PET-OMat-S (machine-learned potential) gives HgMg3S3Se [P3m1] a G_VRH of 17.14 GPa, a Young's modulus E in the Hill approximation of 46.20 GPa, a stiffness matrix element C11 of 74.34 GPa, a stiffness matrix element C12 of 42.04 GPa, a stiffness matrix element C13 of 35.65 GPa and a stiffness matrix element C33 of 79.89 GPa. MACE-MPA-0 (machine-learned potential) gives Ge3S2Se [P-3m1] a G_VRH of 32.31 GPa, a Young's modulus E in the Hill approximation of 83.44 GPa, a stiffness matrix element C11 of 107.7 GPa, a stiffness matrix element C12 of 38.35 GPa, a stiffness matrix element C13 of 53.88 GPa and a stiffness matrix element C33 of 91.63 GPa. MACE-MPA-0+D3(BJ) (machine-learned potential) predicts that layered hexagonal aluminum nitride (10 GPa) has a G_VRH of 133.6 GPa, a Young's modulus E in the Hill approximation of 344.1 GPa and an enthalpy relative to the wurtzite phase of 56.81 meV atom⁻¹. Experiment gives AlN (P63mc) at ambient pressure a shear modulus of 131 GPa. Experiment gives AlN (hexagonal, P63mc) at ambient pressure a Young's modulus of 345 GPa. PET-OMat-S (machine-learned potential) gives Pb2S3Sn [P-3m1, no. 164] a G_VRH of 26.56 GPa, a Young's modulus E in the Hill approximation of 68.46 GPa, a stiffness matrix element C11 of 88.18 GPa, a stiffness matrix element C12 of 30.70 GPa, a stiffness matrix element C13 of 43.47 GPa and a stiffness matrix element C33 of 74.35 GPa. PET-OMat-S (machine-learned potential) predicts that Ni6Pt3TaTi2 [Pmm2, no. 25] has a G_VRH of 90.37 GPa, a Young's modulus E in the Hill approximation of 237.2 GPa, a Hill-averaged Poisson ratio of 0.313, a polycrystalline longitudinal sound velocity of 5.109 km/s, a polycrystalline transverse sound velocity of 2.668 km/s and a θD from elastic constants of 375.7 K. PET-OMat-S (machine-learned potential) gives InN8ScY6 [R-3m, no. 166] a G_VRH of 104.5 GPa, a Young's modulus E in the Hill approximation of 257.1 GPa, a stiffness matrix element C11 of 311.0 GPa, a stiffness matrix element C12 of 90.60 GPa, a stiffness matrix element C13 of 78.12 GPa and a stiffness matrix element C33 of 312.6 GPa. SevenNet-0 (machine-learned potential) gives palladium [Fm-3m, no. 225] a G_VRH of 44.51 GPa, a Young's modulus E in the Hill approximation of 122.5 GPa, a stiffness matrix element C11 of 192.3 GPa, a stiffness matrix element C12 of 150.1 GPa, a stiffness matrix element C44 of 72.93 GPa and a Hill-averaged Poisson ratio of 0.376. Measurements on it find a shear modulus of 44.1 GPa (polycrystal, 293 K), a Young's modulus of 121 GPa (isotropic mean value), a C11 of 227 GPa (fcc, 300 K), a C12 of 176 GPa (single crystal, 300 K), a C44 of 71.7 GPa (at room temperature, on a single crystal) and a Poisson's ratio of 0.39 (polycrystal, 295 K). MACE-MPA-0 (machine-learned potential) gives Ge6Si5Sn [Cm, no. 8] a G_VRH of 35.72 GPa, a Young's modulus E in the Hill approximation of 91.43 GPa, a Hill-averaged Poisson ratio of 0.280, an empirically estimated Vickers hardness of 5.394 GPa, a polycrystalline longitudinal sound velocity of 5.259 km/s and a polycrystalline transverse sound velocity of 2.908 km/s.